CsPr2Ag3Te5 (Cmcm): calculated and measured properties

Volume: calculated: r2SCAN+rVV10 32.21 Å³/atom | lab: 32.10 Å³/atom (293 K, diffraction)